Computed values

MEAM (force field) run on Fe2CoNi [P4/mmm], -2.25% biaxial strain in the (001) plane finished: cell volume per atom = 11.5 Å³ per atom
PET-OMat-S (machine-learned potential) run on ordered PbS0.5Se0.5 [P4/mmm] finished: cell volume per atom = 28.6 Å³ per atom
DFT-PBEsol run on W2NbGeSi5 [I4mm] finished: cell volume per atom = 13.9 Å³ per atom
PET-OMat-S (machine-learned potential) run on CoNiAl2 [P21], at 6 GPa finished: cell volume per atom = 11.8 Å³ per atom
PBE+D3(BJ) run on Zr2SSe2Te [P3m1], +1% uniaxial strain along [1-100] finished: cell volume per atom = 24.8 Å³ per atom
DFT-r2SCAN run on SrHfSb2S2 [P4mm] finished: cell volume per atom = 24.4 Å³ per atom
DFT (LDA) run on trigonal Te [P3121] finished: cell volume per atom = 30.9 Å³ per atom; vs measured: volume 33.99 Å³/atom (diffraction)
DFT (LDA) run on ordered SnS1.25Se0.75 [Cm], Cm order with 33% unlike pairs finished: cell volume per atom = 22.6 Å³ per atom
PBE+D3(BJ) run on CdBeSSe [P3m1] finished: cell volume per atom = 20.5 Å³ per atom
DFT-PBEsol run on Sc2PCl [Fmmm], at 3 GPa finished: cell volume per atom = 18.4 Å³ per atom
MACE-MPA-0+D3(BJ) (machine-learned potential) run on bulk Janus 3R-MoSSe finished: cell volume per atom = 18.7 Å³ per atom
PET-MAD-S 1.6 (machine-learned potential) run on SrPbTi2O6 [P4/mmm] finished: cell volume per atom = 12.0 Å³ per atom